DFT results

Q: What does DFT-PBE give for Cu1 Ir1 La2 Sb4 [P-4m2]?
A: The atomic volume is 26 A^3/atom.

Task: estimate the DFT-PBE result for Ge1 Ru2 Si1 [P4/mmm] (-1% biaxial strain in the (110) plane).
Answer: mean density of states in a window of roughly ±0.2 eV centred on EF 0.163 states/eV per atom, strain energy 2.940 meV/atom and mean biaxial stress (tension positive) -3.647 GPa

Task: estimate the DFT-PBE result for LiPd2Zn [Fm-3m].
Answer: crystal density 8.534 g/cm^3, ⟨dNN⟩ 2.622 Å, unit cell dimension a 6.055 Å and avg. NN distance at the Zn site (8 neighbors) 2.622 Å

Q: What does DFT (LDA) give for WS2 (tungsten(IV) sulfide) [P6_3/mmc] (+4.5% uniaxial strain along [1-100])?
A: The atomic volume is 17 A^3/atom.
When unstrained WS2 (P63/mmc) is measured, the volume is 17.68 Å³/atom (diffraction).

Task: estimate the PBE+D3(BJ) result for As1 Bi1 Rb6 [P4/mmm] (at 6 GPa).
Answer: effective mass of electrons 0.16 m0

Q: What does DFT-PBEsol give for B2 cobalt monoaluminide [Pm-3m] (+0.75% uniaxial strain along [001])?
A: The crystal density is 6.325 g/cm^3, the ⟨dNN⟩ is 2.447 Å, the shortest bond length from Al to its first coordination sphere is 2.447 Å, the first-shell Al bond distance (max.) is 2.447 Å and the mean ε_trans is -0.218 %.
When unstrained CoAl (B2, Pm-3m) is measured, the density is 6.14 g/cm³ (from lattice parameters).

Q: What does PET-OMat-S (machine-learned potential) give for Ag1 Cu2 Sn1 [P-6m2]?
A: The bulk elastic modulus is 81 GPa.

Task: estimate the DFT-PBEsol result for SnSi3C2Ge2 [Pm] (+1.6% biaxial strain in the (010) plane).
Answer: atomic volume 17 A^3/atom